First-principles data

Pb2 S1 Se1 (No. 6), point defect Cl$_{\mathrm{S}}$ (site 2 of 3), substituted fraction x = 1/6 by DFT-HSE06 (remark: doubtful) => substitution energy E$_{sub}$ -0.07 eV
M'-type gadolinium tantalate, point defect Cr$_{\mathrm{Ta}}$, substituted fraction x = 1/4 by DFT-PBEsol => a 5.107 Å, b 5.455 Å, cell length c 5.296 Å, average of the 6 shortest interatomic distances from the doping site 1.927 Å, relative change in volume per atom -1.812 %
MoO2 (Fm-3m), (110) surface, 8.7 Å film by r2SCAN+D3(BJ)-ATM => maximum local spin moment 1.444 Bohr magnetons
Ge2 Hf1 O8 Sn1 (No. 65), point defect N$_{\mathrm{O}}$ (next to 2 Ge and 1 Hf), substituted fraction x = 1/32 by DFT-PBEsol => total spin magnetic moment of the cell 1 Bohr magnetons, maximum local spin moment 0.677 Bohr magnetons
beta-arsenic telluride (No. 166) by HISS+SOC => calculated direct gap E$_{g}$,dir 0.412 eV, reciprocal of the direction-averaged inverse hole effective mass 0.098 m_0; vs experiment: As2Te3 (C2/m): band gap 1.0 eV (298 K); As2Te3 (monoclinic, P21/c): hole mass 0.5 m_e (density-of-states)
C8 Hf2 Nb5 Sc1 (No. 1), two solute atoms near each other by DFT-HSE06 => N(E) within ~0.4 eV of E$_{F}$ 0.237 states/eV per atom
Ge1 O4 Sn1 (110) surface (No. 109), film thickness 9.2 Å by HISS => CBM depth below vacuum 5.50 eV
Al1 N6 Sc5 (010) surface (No. 65), film thickness 13.2 Å by DFT-HSE06 => calculated direct gap E$_{g}$,dir 1.182 eV
Cu1 Ni1 Ru2 (No. 123), neutral point defect Cu$_{\mathrm{Ru}}$, 36-atom host supercell, chemical potentials taken from the elemental phases by r2SCAN+SOC => ΔE$_{f}$ -0.45 eV
Ni1 P1 S1 (010) surface (No. 29), film thickness 11.0 Å by r2SCAN+rVV10 => work function φ 5.16 eV
Ba1 Ca1 La1 Sr1 Te4 (No. 10) by PET-OMAD-S (machine-learned potential) => bulk modulus B 39 GPa
Mo1 Ni8 W1 (No. 10) by r2SCAN+rVV10 => N(E) within ~0.4 eV of E$_{F}$ 1.121 states/eV per atom, spin polarization around the Fermi energy -51.35 %, maximum local spin moment 0.814 Bohr magnetons
Sb1 Sc5 Se4 (100) surface (No. 71), film thickness 11.0 Å by DFT (LDA) => N(E) within ~0.2 eV of E$_{F}$ 0.651 states/eV per atom
Cr1 K1 O6 Os1 (11-20) surface (No. 149), film thickness 10.2 Å by DFT-r2SCAN (remark: not the ground state) => CBM depth below vacuum 5.73 eV
Cu3 Mg3 Y1 (No. 176) by r2SCAN+SOC => N(E) within ~0.4 eV of E$_{F}$ 0.435 states/eV per atom
FeAsTe (P21/c) by HSEsol => calculated direct gap E$_{g}$,dir 1.630 eV
Ca2 Ga2 Sr1 (100) surface (No. 127), film thickness 12.3 Å by DFT-r2SCAN => work function φ 2.52 eV
Ba2 Sn1 Zn1 (No. 225) by sX-LDA => calculated band-gap energy 0.00 eV
L12 TiCo$_{3}$, point defect W$_{\mathrm{Ti}}$, substituted fraction x = 1/8 by DFT-PBEsol => a 3.529 Å, average of the 12 shortest interatomic distances from the doping site 2.491 Å, relative change in volume per atom 0.085 %
Ag1 Cu5 Ni1 (No. 160) by MACE-MPA-0 (machine-learned potential) => formation energy per atom 0.09 eV atom⁻¹
Cd1 Se4 Zn3 (No. 38), point defect Br$_{\mathrm{Se}}$ (next to 2 Cd and 2 Zn), substituted fraction x = 1/16 by DFT-HSE06 => calculated widest gap in the density of states around E$_{F}$ 1.916 eV, calculated HOMO-LUMO gap 0.000 eV; vs experiment: Cd1 Se4 Zn3 (alloy, F-43m): band gap 2.46 eV (film, 15 K, photoluminescence)
Al1 Cr2 Fe1 (No. 216), neutral point defect Fe$_{\mathrm{Cr}}$ (next to 4 Al and 4 Cr), supercell of 32 atoms by DFT-PBEsol (remark: doubtful) => N(E) within ~0.4 eV of E$_{F}$ 0.907 states/eV per atom, spin polarization around the Fermi energy -46.50 %, total spin magnetic moment of the cell 6.323 Bohr magnetons, maximum local spin moment 1.204 Bohr magnetons
As1 Y1 Zr1, (100)-oriented film, thickness: approx. 8 Å, indexing: ordered cell by HISS => N(E) within ~0.2 eV of E$_{F}$ 0.849 states/eV per atom
Al2 Ge1 N4 Zn1 (No. 121) by WC => calculated widest gap in the density of states around E$_{F}$ 2.965 eV, calculated HOMO-LUMO gap 2.965 eV
Ca1 Gd1 Mg6 (No. 187) by DFT-PBEsol => magnetic moment per atom 0.99 μB/atom
rhombohedral barium cerate by DFT-HSE06 => calculated direct gap E$_{g}$,dir 4.133 eV; vs experiment: BaCeO3 (Pnma): optical gap 3.1 eV (powder, onset of absorption edge, air-annealed, optical transmission)
Mg2NiAg (P4/mmm), (110) surface, 19.5 Å film by DFT-HSE06 => calculated band-gap energy 0.00 eV
Ta2MnCuPt12 (I4/mmm) by SevenNet-0 (machine-learned potential) => cell volume per atom 15.5 Å³ per atom
As3 S6 Sc1 (No. 11), point defect Sn$_{\mathrm{As}}$ (site 1 of 3), substituted fraction x = 1/12 by HSE06+D3(BJ) (remark: doubtful: the cells may differ in a second way, such as a distortion that only some of them made, so their differences needn't come from the stated change) => calculated widest gap in the density of states around E$_{F}$ 1.061 eV
Be1 Cs4 P2 (No. 166) by PET-MAD-S 1.6 (machine-learned potential) (remark: without LO-TO splitting) => highest optical phonon frequency at Γ 842 cm^-1
Ce1 P4 Rh4 Y3 (No. 5) by DFT-HSE06 => formation energy per atom -1.50 eV atom⁻¹
As1 Ga1 In4 P4 (100) surface (No. 44), film thickness 4.1 Å by HSEsol => calculated direct gap E$_{g}$,dir 1.965 eV